Within PBEsol, the Mn2Te3(10-11) surface (P63/mcm) (film thickness 4.0 Å) is found to have a magnetic moment per atom of 1.3 μB/atom.

Mg3ZnN (Pm-3m) was studied in PET-MAD-S 1.6 (machine-learned potential), where its bulk modulus B0 equals 76 GPa.

Within N12, the GeSi2(001) surface (Pmna) (slab thickness 5.5 Å, H-passivated) is found to have a theoretical Eg (direct) of 1.954 eV.

Within r²SCAN+rVV10, a neutral vacancy on the Re sublattice in Rb2ReFCl5 (I4mm) (supercell size: 36 atoms, reference: pure elements) (remark: doubtful: it includes the strain energy of another functional's geometry) is found to have an energy of formation of 7.9 eV.

Within LDA, MnPdPt3Zn3 (Pmmm) is found to have a magnetic moment per atom of 0.6 μB/atom.

Within PBEsol+D3, a 2D slab of InSbSe (Pm) (1 ML) (remark: doubtful: it includes the strain energy of another functional's geometry) is found to have a ΔEf of -0.2 eV atom⁻¹.

Within HSE06, IrPTe (P21/c) is found to have a CBM effective mass of 0.76 m0.

Within MS-B86bl, BaRhPt2Ga4 (R-3m) is found to have a density of states N(E) averaged over approximately EF ± 0.4 eV of 0.409 states/eV per atom.

Within DD-r²SCANH, Bi3SbS2Se4 (Pm) is found to have a theoretical Eg of 1.0 eV.

Within OFR2, Ru3PtGa4 (R-3m) is found to have a density of states N(E) averaged over approximately EF ± 0.4 eV of 0.387 states/eV per atom.

The (11-20) surface of TaGe2 (P6222) (9.1 Å film) was studied in vdW-DF3-opt1 (remark: doubtful), where its density of states N(E) averaged over approximately EF ± 0.2 eV equals 0.362 states/eV per atom.

ZrS2I2 (C2/m) was studied in r²SCAN+D3(BJ), where its cell volume per atom equals 32 Å³ per atom.

Within r²SCAN, Ti5Zn4Al (P4/mmm) is found to have a cell volume per atom of 16 Å³ per atom.

Ti (P6/mmm) was studied in HSE06, where its density of states N(E) averaged over approximately EF ± 0.4 eV equals 0.637 states/eV per atom.

the BaCaF2(10-10) surface (R-3m) (film thickness 11.3 Å) was studied in PBEsol, where its surface energy σ equals 0.5 J/m^2.

V12Mo2SiGe (Fm-3) was studied in r²SCAN, where its ΔEf equals -0.2 eV atom⁻¹.

Within HSE12s, the SrCa3Zn(010) surface (Cm) (film thickness 6.2 Å) is found to have a theoretical Eg of 0.0 eV.

Within r²SCAN, Ti12CO3N2 (Cmm2) is found to have a cell volume per atom of 12 Å³ per atom.

Within r²SCAN, a W-on-Cd substitution in zinc-blende CdTe (F-43m) (site fraction 1/16) is found to have an a-axis lattice constant of 6.541 Å, a mean dopant-site bond length (CN = 4) of 2.644 Å and a relative change in volume per atom of -0.758 %.

Within PBEsol, La3AuGa3Ge2 (P-62m) is found to have a bulk modulus B0 of 74 GPa.

Within HSE06, SrIn5 (P6/mmm) is found to have a theoretical Eg of 0.0 eV.

When ZnSiP2 (I-42d) is measured, the bulk modulus is 97.5 GPa (powder). Within PBEsol, chalcopyrite ZnSiP2 (I-42d) is found to have a bulk modulus B0 of 93 GPa.

Within PBEsol, the HfAg(001) surface (P4/nmm) (film thickness 13.1 Å) is found to have a surface energy σ of 2.9 J/m^2.

LiLuPtGe (F-43m) was studied in PBEsol, where its cell volume per atom equals 16 Å³ per atom.

the SrMnTeO6(11-20) surface (P312) (film thickness 10.2 Å) was studied in PBEsol, where its EA equals 5.3 eV.

Within r²SCAN+SOC, a neutral vacancy on the Ge sublattice (3-fold site) in Sr2Au2Ge3 (P21/m) (supercell size: 28 atoms, reference: pure elements) (remark: doubtful: it includes the strain energy of another functional's geometry) is found to have an energy of formation of 0.8 eV.

LaYSeS (R3m) was studied in r²SCAN+SOC (remark: doubtful: it includes the strain energy of another functional's geometry), where its ΔEf equals -2.3 eV atom⁻¹.

Within r²SCAN+D3(BJ)-ATM, the TiPd3Zn2(101) surface (P4/mmm) (film thickness 11.0 Å) is found to have a surface energy σ of 2.0 J/m^2.

Within HSE12, a neutral vacancy on the Ir sublattice (site 1 of 2) in ZrTaIr6 (P4/mmm) (32-atom supercell) is found to have a density of states N(E) averaged over approximately EF ± 0.4 eV of 0.384 states/eV per atom.

Within HSE03, Au9Ag2Sn (P4/mmm) is found to have a density of states N(E) averaged over approximately EF ± 0.4 eV of 0.287 states/eV per atom.

the CoAg(11-20) surface (P3m1) (film thickness 6.7 Å) was studied in HSE12 (remark: doubtful: the cells may be in different spin or electronic states, so their differences needn't come from the stated change), where its density of states N(E) averaged over approximately EF ± 0.2 eV equals 0.195 states/eV per atom, its spin polarisation of the electronic states near the Fermi level equals 6.45 % and its maximum local spin moment equals 2.274 Bohr magnetons.

Within r²SCAN, an As-on-Se substitution (site 2 of 3) in Cs2La2SSe3 (P3m1) (with 16.7% arsenic) is found to have an a-axis lattice constant of 4.425 Å, a cell parameter along the c axis of 16.79 Å, a mean dopant-site bond length (CN = 3) of 3.111 Å and a relative change in volume per atom of 0.361 %.